Calculated properties

Calculations on In₂Ga₂P₃Sb (R3m) (at the lattice parameters of In₂Ga₂As₃Sb) with PBEsol (remark: without LO-TO splitting) yield a highest-frequency Γ mode without LO–TO splitting of 319 cm⁻¹. Calculations on KCN (Pmmn) with PBEsol (remark: without LO-TO splitting) yield a highest-frequency Γ mode without LO–TO splitting of 2119 cm⁻¹. Calculations on intermetallic ScHfIrPd (F4̄3m) with PBEsol (remark: without LO-TO splitting) yield a highest-frequency Γ mode without LO–TO splitting of 236 cm⁻¹. With PBEsol, we obtain for GeS₂ (P3₁21) (remark: without LO-TO splitting) a highest-frequency Γ mode without LO–TO splitting of 394 cm⁻¹. In the lab, Si0.5Ge0.5 (diamond-type random alloy, Fd-3m) shows a highest zone-centre phonon of 490 cm⁻¹ (film, 300 K, Raman scattering). With GFN1-xTB (tight binding), we obtain for SiGe (R-3m) (+2% biaxial strain in the (11-20) plane) (remark: without LO-TO splitting) a highest-frequency Γ mode without LO–TO splitting of 417 cm⁻¹. With PBEsol, we obtain for CoAs2 (P21/c) (+0.5% uniaxial strain along [010]) (remark: without LO-TO splitting) a highest-frequency Γ mode without LO–TO splitting of 329 cm⁻¹. With PBEsol, we obtain for francium tin chloride (Fr₂SnCl₄) (I4/mmm) (at the lattice parameters of Fr₂GeCl₄) (remark: without LO-TO splitting) a highest-frequency Γ mode without LO–TO splitting of 198 cm⁻¹. With CHGNet 0.3.0 (machine-learned potential), we obtain for titanium oxide (Ti₆O) (P3̄1m) (+2% [112̄0] uniaxial strain, lateral dimensions fixed) (remark: without LO-TO splitting) a highest-frequency Γ mode without LO–TO splitting of 177 cm⁻¹. Calculations on yttrium vanadium germanide (YV₂Ge₂) (I4/mmm) with PET-OMat-S (machine-learned potential) (remark: without LO-TO splitting) yield a highest-frequency Γ mode without LO–TO splitting of 289 cm⁻¹. In experiments on unstrained SrMoO4 (I41/a), the highest zone-centre phonon is 887 cm⁻¹ (powder, Raman). Calculations on strontium molybdenum oxide (SrMoO₄) (R3̄m) (at the lattice parameters of SrUO₄) with N12 (remark: without LO-TO splitting) yield a highest-frequency Γ mode without LO–TO splitting of 746 cm⁻¹. Calculations on lead iridium rhodium nitride (Pb₂IrRhN₂) (Pmmm) with HISS (remark: without LO-TO splitting) yield a highest-frequency Γ mode without LO–TO splitting of 859 cm⁻¹. With r2SCAN, we obtain for intermetallic FePdCu₂ (P4mm) (remark: without LO-TO splitting) a highest-frequency Γ mode without LO–TO splitting of 255 cm⁻¹. Calculations on Ga₂AlBP₄ (P3m1) (+3% equibiaxial strain in (101̄0)) with GFN1-xTB (tight binding) (remark: without LO-TO splitting) yield a highest-frequency Γ mode without LO–TO splitting of 610 cm⁻¹. With LDA, we obtain for GeBr2 (P212121) (remark: without LO-TO splitting) a highest-frequency Γ mode without LO–TO splitting of 181 cm⁻¹. Calculations on Ca3Ag2 (Immm) with PET-OMAD-S (machine-learned potential) (remark: without LO-TO splitting) yield a highest-frequency Γ mode without LO–TO splitting of 189 cm⁻¹. With SevenNet-l3i5 (machine-learned potential), we obtain for intermetallic YZrIn₂ (Fm3̄m) (remark: without LO-TO splitting) a highest-frequency Γ mode without LO–TO splitting of 133 cm⁻¹. Calculations on SrIn2Se4 (I422) with WC (remark: without LO-TO splitting) yield a highest-frequency Γ mode without LO–TO splitting of 240 cm⁻¹. In the lab, unstrained CdO (rocksalt, Fm-3m) shows a highest zone-centre phonon of 262 cm⁻¹ (infrared measurements). With HSE06, we obtain for CdO (Fm-3m) (+1.6% biaxial strain in the (001) plane) (remark: without LO-TO splitting) a highest-frequency Γ mode without LO–TO splitting of 296 cm⁻¹. With PBEsol, we obtain for intermetallic Hf₃Zn₂In (P4/mmm) (+0.5% uniaxial deformation along [001]) (remark: without LO-TO splitting) a highest-frequency Γ mode without LO–TO splitting of 188 cm⁻¹. Calculations on CdPO2Cl (P21/m) with r2SCAN (remark: without LO-TO splitting) yield a highest-frequency Γ mode without LO–TO splitting of 842 cm⁻¹. Calculations on SnPtS₂Te₂ (P2/m) with r2SCAN+D3(BJ) (remark: without LO-TO splitting) yield a highest-frequency Γ mode without LO–TO splitting of 315 cm⁻¹. Calculations on rubidium magnesium cadmium arsenide (Rb₂MgCdAs₂) (P4̄m2) with PET-OMAD-S (machine-learned potential) (remark: without LO-TO splitting) yield a highest-frequency Γ mode without LO–TO splitting of 249 cm⁻¹. With PET-OMAD-S (machine-learned potential), we obtain for ZnAg5 (P4/mmm) (remark: without LO-TO splitting) a highest-frequency Γ mode without LO–TO splitting of 184 cm⁻¹. Calculations on intermetallic IrNi₂Ag (R3̄m) with HSE06 (remark: without LO-TO splitting) yield a highest-frequency Γ mode without LO–TO splitting of 251 cm⁻¹. Calculations on intermetallic RhNiAl₂ (Cmmm) with HSE06 (remark: doubtful: it relaxed to a cell whose proportions differ from the given one's by over 8%; without LO-TO splitting) yield a highest-frequency Γ mode without LO–TO splitting of 380 cm⁻¹. Experiment gives TaS2 (P63/mmc) a highest zone-centre phonon of 400 cm⁻¹ (2H, Raman spectroscopy). Calculations on 2H-TaS₂ with r2SCAN+D3(BJ) (remark: without LO-TO splitting) yield a highest-frequency Γ mode without LO–TO splitting of 407 cm⁻¹. Calculations on Ca₂Cu₂AsSb (P6̄m2) (+2.4% equibiaxial strain in (101̄0)) with PBEsol (remark: without LO-TO splitting) yield a highest-frequency Γ mode without LO–TO splitting of 236 cm⁻¹. With r2SCAN, we obtain for SrCdH₂O₂F₂ (Pm) (at the lattice parameters of CaCdH₂O₂F₂) (remark: without LO-TO splitting) a highest-frequency Γ mode without LO–TO splitting of 3565 cm⁻¹. With LDA, we obtain for Ga₂BP₃ (P3m1) (remark: without LO-TO splitting) a highest-frequency Γ mode without LO–TO splitting of 728 cm⁻¹. With PBEsol, we obtain for 2H-BaNiO₃ (+0.75% equibiaxial strain in (101̄0)) (remark: without LO-TO splitting) a highest-frequency Γ mode without LO–TO splitting of 634 cm⁻¹. Calculations on Cu3Au-type Pt₃Ti with WC (remark: without LO-TO splitting) yield a highest-frequency Γ mode without LO–TO splitting of 177 cm⁻¹. In experiments on unstrained FeSi (cubic B20, P213), the highest zone-centre phonon is 454 cm⁻¹ (single crystal, 4 K, far-infrared reflectivity). With PET-MAD-S 1.6 (machine-learned potential), we obtain for B2 FeSi (+2% equibiaxial strain in (001)) (remark: without LO-TO splitting) a highest-frequency Γ mode without LO–TO splitting of 324 cm⁻¹.